DFT results

DFT (PBEsol) gives Ga2AlAs3 (Imm2) (+2% biaxial strain in the (001) plane) a calculated Eg of 0.61 eV.
r2SCAN+D3(BJ) predicts that rock-salt CGe (remark: doubtful: it includes the strain energy of another functional's geometry) has a heat of formation of 1.20 eV per atom.
PET-MAD-S 1.6 (machine-learned potential) gives ordered Ta0.5Nb0.5N (P-6, #174) an arithmetic mean of the Voigt and Reuss shear moduli of 214.6 GPa, an isotropic Young's modulus in the Voigt–Reuss–Hill (VRH) scheme of 512.1 GPa, a max. Γ phonon freq. (computed cell) of 785.9 cm^-1, an energy difference ΔE with respect to the P-62m ordered configuration of -0.495 meV atom⁻¹, a ν (Hill average) of 0.193 and a speed of sound (longitudinal, polycrystalline) of 6.984 km s⁻¹.
DFT (PBEsol) gives chalcopyrite P2SiZn (fixed ZnGeP2 cell) (remark: without LO-TO splitting) a highest-frequency Γ mode without LO–TO splitting of 452 cm^-1. In experiments on unstrained P2SiZn (I-42d), the highest zone-centre phonon is 494 cm⁻¹ (optical phonon spectroscopy).
DFT (PBE) predicts that a two-dimensional crystal of CdI4Sn has a heat of formation of -0.69 eV per atom.
EAM (force field) gives MoW6 (Fmmm, #69) (remark: without LO-TO splitting) a highest-frequency Γ mode without LO–TO splitting of 254 cm^-1.
DFT (PBE) predicts that cubic CdF2 has a volume of 13.7 A^3/atom. As measured, it has a volume of 13.03 Å³/atom (diffraction).
WC predicts that proustite Ag3AsS3 has a calculated Eg (direct) of 1.386 eV. As measured, it has a smallest direct gap of 2.17 eV (optical absorption).
PBE+D3(BJ) predicts that gamma-InSe has a ρ of 5.492 g/cm3, a mean nearest-neighbor separation of 2.661 Å, a lattice constant a of 4.037 Å, a lattice parameter c of 24.90 Å and a minimum distance from In to any other atom of 2.660 Å. In experiments on InSe (R3m), the density is 5.53 g/cm³ (rhombohedral) and a = 4, c = 24.946 Å (γ-3R, single crystal).
rev-vdW-DF2 gives ZrSi3C2Ge2 (P3m1) a DOS within ~0.2 eV of EF of 0.370 states/eV per atom.
DFT (PBEsol) predicts that Ni2PAs (Amm2) (-0.5% biaxial strain in the (001) plane) has a DOS within ~0.4 eV of EF of 0.531 states/eV per atom, a strain energy of 0.493 meV atom⁻¹ and a direction-averaged in-plane stress σip (positive for tension) of -1.104 GPa.
DFT (PBEsol) predicts that ordered Zr0.5Ti0.5O2 (F-43m, #216) (fixed GeTiO4 cell) has a lowest zone-center optical phonon frequency (negative if imaginary) of -280.9 cm^-1, an average high-frequency dielectric constant of 2.795, a static refractive index n(0) averaged over directions of 1.672 and a refractive index difference ne − no of 0.000. In the lab, Zr0.5Ti0.5O2 (Pbcn) shows a refractive index of 2.2 (film, at 500 nm).